Simulation summary

rev-vdW-DF2 run on LuZn3InO6 (R3m) finished: cell volume per atom = 13 Å³ per atom
optB88-vdW run on Pb2SeTe (R-3m), -3% biaxial strain in the (0001) plane finished: cell volume per atom = 33 Å³ per atom
r2SCAN+SOC run on Sr2Au2ZnSi5 (Amm2) finished: cell volume per atom = 20 Å³ per atom
optB88-vdW run on Ca2AlSi (Amm2) finished: cell volume per atom = 26 Å³ per atom
DFT (r2SCAN) run on In4Al4NAs7 (R3m), at 2 GPa finished: cell volume per atom = 23 Å³ per atom
PET-OMAD-S (machine-learned potential) run on CuSbS (C2/m), at 3 GPa finished: cell volume per atom = 19 Å³ per atom
vdW-DF3-opt2 run on AgIO3 (R3m) finished: cell volume per atom = 17 Å³ per atom; vs experiment: AgIO3 (Pca21): volume = 15.94 Å³/atom (diffraction)
DFT (PBEsol) run on Ga2NP (R3m) finished: cell volume per atom = 16 Å³ per atom
r2SCAN+rVV10 run on BaPbI (R-3m), +2% uniaxial strain along [11-20] finished: cell volume per atom = 44 Å³ per atom
hybrid DFT (HSE06) run on Ba2Hg (I4/mmm) finished: cell volume per atom = 47 Å³ per atom; vs experiment: volume = 44.66 Å³/atom (diffraction)
hybrid DFT (HSE06) run on Cd6Se3TeS2 (P31m) finished: cell volume per atom = 29 Å³ per atom
GFN1-xTB (tight binding) run on Al6P5As (C222), at 1 GPa finished: cell volume per atom = 21 Å³ per atom
PET-OMAD-S (machine-learned potential) run on Ga2NAs (R3m), at 3 GPa finished: cell volume per atom = 16 Å³ per atom
HSEsol run on ZnO finished: cell volume per atom = 12 Å³ per atom; vs experiment: volume = 11.90 Å³/atom (298 K, diffraction)
hybrid DFT (HSE06) run on Ru7Al2 (P-3m1) (remark: doubtful) finished: cell volume per atom = 14 Å³ per atom
r2SCAN+SOC run on Rb2ThAu2Se4 (C2/m) finished: cell volume per atom = 30 Å³ per atom
DFT (r2SCAN) run on KLi2Cu3P2 (R-3m) finished: cell volume per atom = 18 Å³ per atom
DFT (PBEsol) run on KRbH2F4 (I422), at 4 GPa finished: cell volume per atom = 13 Å³ per atom
r2SCAN+D3(BJ) run on GeSnS3Te (P3m1) finished: cell volume per atom = 23 Å³ per atom
rVV10 run on PbBrI (R-3m), at 3 GPa finished: cell volume per atom = 35 Å³ per atom
DFT (PBEsol) run on LiSr2AsO (P4/mmm) finished: cell volume per atom = 21 Å³ per atom
MS2 run on RbAsSe3 (Immm) finished: cell volume per atom = 33 Å³ per atom
SCAN run on Ba2MgPd (R3m) finished: cell volume per atom = 41 Å³ per atom
Stillinger-Weber (force field) run on Cd3HgZn3S7 (R3m) finished: cell volume per atom = 23 Å³ per atom